Simulation summary

Task: estimate the PBE result for HgZr4GeC2 in P-6m2.
Answer: formation enthalpy -0.78 eV per atom

Task: estimate the PBEsol result for Nb4C3Al in P6_3/mmc.
Answer: average DOS within approximately ±0.4 eV of the Fermi level 0.286 states/eV per atom

Q: What does HSE06@PBE give for cubic potassium bismuthide in Fm-3m?
A: The computed E_gap is 0.74 eV.

Q: What does PBE give for Y2GeSiO7 in Cm?
A: The compression modulus is 128 GPa.

Task: estimate the LDA result for AuAgBa2Sb2 in P-6m2 (fixed Ba2AgAuBi2 cell).
Answer: average nearest-neighbour interatomic distance 3.064 angstrom and mean Sb-site bond distance (CN = 3) 2.802 angstrom

Q: What does PET-MAD-S 1.6 (machine-learned potential) give for Ta3TiC4 in Pmmm (+3% uniaxial strain along [010])?
A: The ΔE vs. the undeformed cell is 15.60 meV per atom and the tension-positive uniaxial stress is 14.80 GPa.

Task: estimate the PBE result for LuYO3 in P3m1.
Answer: Debye temperature ΘD from the average sound velocity 322.4 K

Q: What does WC give for AlSiGeNbO8 in I-4m2 (fixed ScSiGeNbO8 cell)?
A: The computed Eg^dir is 3.349 eV.

Q: What does PBEsol give for Mn2SeTe in C222 (+1% [001] uniaxial strain)?
A: The volume is 25.7 Å^3/atom.

Task: estimate the PBE result for Ni6CoMn in P4/mmm.
Answer: magnetic moment 1.13 μ_B/atom

Q: What does Stillinger-Weber (force field) give for 4H-zinc sulfide (P63mc starting geometry (form 1))?
A: The volume is 19.7 Å^3/atom.
When ZnS (P63mc) is measured, the volume is 19.81 Å³/atom (4-layer polytype, diffraction).

Task: estimate the PET-MAD-S 1.6 (machine-learned potential) result for HfZrBa2O6 in P4/mmm.
Answer: G_VRH 103.0 GPa, Young's modulus (Voigt–Reuss–Hill average) 253.8 GPa, C11 324.0 GPa, C12 74.29 GPa, C13 74.47 GPa and C33 323.1 GPa

Task: estimate the PBEsol result for SnCdPbTe4 in R3m.
Answer: average DOS within approximately ±0.2 eV of the Fermi level 0.555 states/eV per atom

Q: What does r²SCAN give for Cr4AlCuS8 in F-43m ((001) in-plane biaxial strain of +0.75%)?
A: The largest single-site spin moment (m_max) is 2.766 μ_B.
When unstrained Cr4AlCuS8 (F-43m) is measured, the ordered moment is 2.2 μB (for Cr, 2 K, powder neutron diffraction).

Task: estimate the PBEsol result for Sn4CuPd3 in P-3m1.
Answer: formation enthalpy -0.45 eV per atom

Q: What does r²SCAN give for farringtonite-type Co3P2O8 in P21/c?
A: The magnetic moment is 0.23 μ_B/atom.

Q: What does PBEsol give for InAl2Sb3 in P3m1 (-0.5% uniaxial strain along [0001])?
A: The lowest optical phonon frequency at Γ (imaginary shown as negative) is 35.13 cm-1.

Task: estimate the Tersoff (force field) result for 2H-gallium arsenide (+2.4% [0001] uniaxial strain).
Answer: volume 22.8 Å^3/atom
As measured, unstrained GaAs (F-43m) has a volume of 22.59 Å³/atom (diffraction).

Q: What does MACE-MPA-0+D3(BJ) (machine-learned potential) give for Zn5C2Te in P-62m ((0001) in-plane biaxial strain of -2%)?
A: The ΔE vs. the undeformed cell is 4.790 meV per atom and the half-trace of the in-plane stress tensor (compression negative) is -2.279 GPa.

Task: estimate the SevenNet-l3i5 (machine-learned potential) result for CuInSn in Cm (remark: doubtful).
Answer: lowest optical phonon frequency at Γ (imaginary shown as negative) 51.88 cm-1

Task: estimate the MACE-MPA-0 (machine-learned potential) result for Nb6InGa in Pm-3.
Answer: compression modulus 116 GPa

Task: estimate the BLYP result for KSbS2 in C2/c (+2.25% shear strain between [001] and [010]).
Answer: directionally averaged hole effective mass (harmonic mean) 0.966 mₑ

Task: estimate the PBE0 result for manganese dioxide (MnO2) in P4_2nm (+1% [110] uniaxial strain, lateral dimensions fixed).
Answer: magnetic moment 0.00 μ_B/atom

Q: What does PBE+U give for Ag3MnAs2O8 in C2/c?
A: The magnetic moment is 0.29 μ_B/atom.